DFT results

ZrRhPdAu [Pmmm], +0.8% uniaxial strain along [010]
functional: r2SCAN meta-GGA
lattice parameter a: 3.815 Å
b-axis length: 4.052 Å
cell length c: 4.224 Å
density: 12.65 g/cm^3
⟨d<sub>NN</sub>⟩: 2.783 Å
shortest Zr–neighbor distance in the first coordination shell: 2.783 Å

ZrGeO4 [I41/amd], +0.5% biaxial strain in the (001) plane
functional: r2SCAN meta-GGA
lattice parameter a: 6.746 Å
cell length c: 6.255 Å
density: 5.317 g/cm^3
⟨d<sub>NN</sub>⟩: 1.811 Å
shortest Ge–neighbor distance in the first coordination shell: 1.745 Å
longest Ge–neighbour distance in the first coordination sphere: 1.745 Å
measured: unstrained ZrGeO4 (I41/amd): a = 6.694, c = 6.265 Å (powder, X-ray diffraction)

Al4Te3SeAt4 [P1], at 0.5 GPa
functional: HSE06+D3
lattice parameter a: 8.106 Å
b-axis length: 8.162 Å
cell length c: 8.490 Å
density: 5.376 g/cm^3
⟨d<sub>NN</sub>⟩: 2.554 Å
shortest Al–neighbor distance in the first coordination shell: 2.458 Å

Ba2SrAs2 [P-3m1], -0.75% biaxial strain in the (0001) plane
functional: HSE06 hybrid DFT
lattice parameter a: 5.412 Å
cell length c: 7.159 Å
density: 4.682 g/cm^3
⟨d<sub>NN</sub>⟩: 3.256 Å
shortest As–neighbor distance in the first coordination shell: 3.206 Å
longest As–neighbour distance in the first coordination sphere: 3.674 Å

Sr<sub>3</sub>SSe<sub>2</sub> [Immm, orthorhombic]
functional: DFT (PBEsol)
lattice parameter a: 4.320 Å
b-axis length: 6.122 Å
cell length c: 12.98 Å
density: 4.382 g/cm^3
⟨d<sub>NN</sub>⟩: 3.033 Å

AlB2-type HfB2 [P6/mmm], +3% uniaxial strain along [11-20]
functional: r2SCAN meta-GGA
lattice parameter a: 3.157 Å
cell length c: 3.454 Å
density: 10.98 g/cm^3
⟨d<sub>NN</sub>⟩: 2.036 Å
shortest B–neighbor distance in the first coordination shell: 1.802 Å
longest B–neighbour distance in the first coordination sphere: 1.854 Å
measured: unstrained HfB2 (AlB2 type, P6/mmm): a = 3.142, c = 3.477 Å, density = 11.2 g/cm³ (X-ray density)

InSb<sub>2</sub>Se [P-1, triclinic]
functional: DFT (PBEsol)
lattice parameter a: 4.124 Å
cell length c: 8.842 Å
density: 5.803 g/cm^3
⟨d<sub>NN</sub>⟩: 2.756 Å

Mn3Ge [Fm-3m]
functional: r2SCAN meta-GGA
lattice parameter a: 6.072 Å
density: 7.044 g/cm^3
⟨d<sub>NN</sub>⟩: 2.629 Å

SrTaP<sub>2</sub>O<sub>8</sub> [C2/m, monoclinic], +1% biaxial strain in the (001) plane
functional: DFT (PBEsol)
lattice parameter a: 8.323 Å
b-axis length: 5.376 Å
cell length c: 7.316 Å
density: 4.656 g/cm^3
⟨d<sub>NN</sub>⟩: 1.661 Å
shortest P–neighbor distance in the first coordination shell: 1.508 Å

Pt<sub>2</sub>Ag [P-3m1, trigonal]
functional: r2SCAN meta-GGA
lattice parameter a: 2.773 Å
cell length c: 7.099 Å
density: 17.50 g/cm^3
⟨d<sub>NN</sub>⟩: 2.773 Å

CaGa<sub>4</sub>O<sub>7</sub> [C2/c, monoclinic]
functional: r2SCAN meta-GGA
lattice parameter a: 13.11 Å
b-axis length: 9.120 Å
cell length c: 5.617 Å
density: 4.407 g/cm^3
⟨d<sub>NN</sub>⟩: 1.866 Å
lattice parameter β (conventional cell): 104.8 degrees

LiScPb<sub>2</sub>O<sub>6</sub> [R3, rhombohedral]
functional: r2SCAN meta-GGA
lattice parameter a: 5.462 Å
cell length c: 14.58 Å
density: 7.438 g/cm^3
⟨d<sub>NN</sub>⟩: 2.085 Å
average distance from Pb to its 6 nearest neighbors: 2.197 Å